DFT results

WC predicts that K3TaO8 (I-42m) (-1.5% biaxial strain in the (001) plane) (remark: doubtful) has a hole conductivity effective mass (directional harmonic mean) of 3.572 m_e.

PBE gives intermetallic Pd3Pt (Pm-3m, no. 221) (lattice fixed to that of Fe3Pt) a second-order elastic constant C44 of 158.8 GPa, a Voigt-Reuss-Hill Poisson ratio ν_VRH of 0.382, an isotropic aggregate VP of 5.893 km s⁻¹, a transverse elastic wave velocity in the polycrystal of 2.572 km s⁻¹ and a θD from elastic constants of 367.5 K.

PET-OMat-S (machine-learned potential) predicts that InGaNSb (R3m, no. 160) (-2.4% [0001] uniaxial strain) has a V/N of 22 Å3/atom.

PBE+D3(BJ) predicts that Ga3AlN4 (gallium aluminum nitride) (P3m1, no. 156) (-1.2% equibiaxial strain in (10-10)) has a calculated lowest direct bandgap of 2.545 eV. As measured, Ga3AlN4 (alloy, P63mc) has a band gap of 3.95 eV (film, 106 nm, 300 K, spectroscopic ellipsometry).

PBEsol gives As2Sb2Se3Te3 (C2/m, no. 12) a calculated Eg of 0.0 eV.

PBEsol gives intermetallic Li4Pd2AgAl (R-3m, no. 166) a crystallographic density Dx of 5.767 g/cm^3, an average nearest-neighbour interatomic distance of 2.549 Å, a cell length a of 4.237 Å, a length of lattice vector c of 20.86 Å and a ⟨dNN⟩ (Pd site, 14-fold coordination) of 2.777 Å.

optB88-vdW gives PbSnI4 (lead tin iodide) (R-3m, no. 166) (+1% equibiaxial strain in (0001)) a V/N of 44 Å3/atom.

PBE gives rock salt AgF (+1.5% equibiaxial strain in (001)) a crystallographic density Dx of 6.611 g/cm^3, an average nearest-neighbour interatomic distance of 2.456 Å, a shortest Ag–neighbor distance in the first coordination shell of 2.456 Å, a maximum first-shell bond length around silver of 2.547 Å and an ε⊥ (normal to the (001) plane) of -2.154 %. As measured, unstrained AgF (rock salt (B1), Fm-3m) has a density of 7.076 g/cm³.

PET-OMat-S (machine-learned potential) predicts that SnSi2Ge3 (I-4m2, no. 119) has a second-order elastic constant C44 of 48.23 GPa.

PBEsol predicts that InScZnO4 (indium scandium zinc oxide) (R3m, no. 160) (-0.8% equibiaxial strain in (11-20)) has an ε⊥ (normal to the (11-20) plane) of 0.831 %.

PET-OMat-S (machine-learned potential) gives CdMgW2O8 (cadmium magnesium tungsten oxide) (P2, no. 3) a bulk elastic modulus of 124 GPa.

PBEsol predicts that Ba2ZnWO6 (Fm-3m) has a cell length a of 8.089 Å, a crystallographic density Dx of 7.778 g/cm^3, an average nearest-neighbour interatomic distance of 2.135 Å, a shortest O–neighbor distance in the first coordination shell of 1.930 Å and a maximum first-shell bond length around oxygen of 2.114 Å. When it is measured, a = 8.118 Å (diffraction).

PBEsol gives Ni3CuIn2 (P-6m2) (at 3 GPa) a ΔV/V0 of -1.896 %.

rev-vdW-DF2 gives CdSn3O4 (cadmium tin oxide) (P4mm, no. 99) a hole conductivity effective mass (directional harmonic mean) of 0.977 m_e.

rVV10+U gives Pb2HfTiO6 (lead hafnium titanium oxide) (Pmm2, no. 25) (remark: without LO-TO splitting) a highest phonon wavenumber at q = 0 (without LO–TO splitting) of 697 1/cm.

PBE predicts that Lu4Ni7Ge6 (lutetium nickel germanide) (Im-3m, no. 229) has a cell length a of 8.082 Å.

PBEsol predicts that TiVP4O14 (P1, no. 1) has a largest atomic spin magnetic moment of 0.985 Bohr magnetons.

PBE predicts that intermetallic MnFe3 (Cmmm, no. 65) has a V/N of 11 Å3/atom.

HSE06@PBE predicts that ZnGa2Se4 (zinc gallium selenide) (I-4, no. 82) (lattice fixed to that of CdGa2Se4) has a calculated Eg of 2.0 eV. Measurements on unstrained ZnGa2Se4 (defect chalcopyrite, I-4) find a band gap of 2.2 eV (298 K, approximate).

PBE predicts that wurtzite MgTe (-0.5% equibiaxial strain in (0001)) (remark: without LO-TO splitting) has a highest phonon wavenumber at q = 0 (without LO–TO splitting) of 256 1/cm.

PBEsol gives Ni8Ge3Si (Imm2) (at 12 GPa) a cell length a of 3.887 Å, a b lattice parameter of 9.772 Å, a length of lattice vector c of 6.740 Å, a crystallographic density Dx of 9.282 g/cm^3, an average nearest-neighbour interatomic distance of 2.300 Å and a shortest Ni–neighbor distance in the first coordination shell of 2.216 Å.

PBEsol gives CsBa2AsCl2 (P-6m2) (remark: doubtful: it includes the strain energy of another functional's geometry) a formation energy of -1.7 eV per atom.

PBE predicts that Hf3GeO8 (P-4m2, no. 115) (at 12 gigapascals) has a cell length a of 3.479 Å, a length of lattice vector c of 10.31 Å, a crystallographic density Dx of 9.791 g/cm^3, an average nearest-neighbour interatomic distance of 1.997 Å and a ⟨dNN⟩ (Ge site, 4-fold coordination) of 1.957 Å.

rSCAN predicts that Ba2C (barium carbide) (R-3m, no. 166) (lattice fixed to that of Ba2N) has a Fermi-surface average of vF of 1.745 10⁵ m/s.

vdW-DF-cx predicts that HfTiV2O8 (C222) has a calculated Eg of 0.0 eV.

SevenNet-0 (machine-learned potential) predicts that InGaN2 (indium gallium nitride) (P3m1, no. 156) has a lowest optical phonon frequency at Γ (imaginary shown as negative) of 106.2 1/cm.

PBEsol predicts that Hf3ZrO8 (hafnium zirconium oxide) (I-42m, no. 121) (-2% [001] uniaxial strain) has a V/N of 11 Å3/atom.

PBEsol predicts that intermetallic Zn3In (Pm-3m, no. 221) has a crystallographic density Dx of 7.640 g/cm^3, an average nearest-neighbour interatomic distance of 2.880 Å, a cell length a of 4.073 Å and a ⟨dNN⟩ (Zn site, 12-fold coordination) of 2.880 Å.

PBEsol predicts that Zr7P4O8 (P-1, no. 2) (uniaxially strained by +1.5% along [010], zero transverse strain) has a strain energy of 1.459 meV per atom and a uniaxial stress (tension positive) of 2.250 GPa.

PW91 predicts that intermetallic Ni3Fe (R-3m, no. 166) ((0001) biaxial strain, ε∥ = +3%, ε⊥ = 0) has a DOS within ~0.2 eV of EF of 1.243 states/eV per atom, a Fermi-surface average of vF of 2.644 10⁵ m/s, an electron spin polarization in an energy window around EF of -72.69 % and a largest atomic spin magnetic moment of 2.691 Bohr magnetons. In the lab, unstrained Ni3Fe (Cu3Au type (L1_2), Pm-3m) shows an ordered moment of 2.97 μB (for Fe, 298 K, neutron diffraction and magnetization).

PBE0@PBE predicts that Y2InGaO6 (yttrium indium gallium oxide) (P-6m2, no. 187) has a calculated Eg of 4.7 eV.

PBE predicts that a two-dimensional (2D) nanosheet of GaN (gallium nitride) has an EA of 3.1 eV.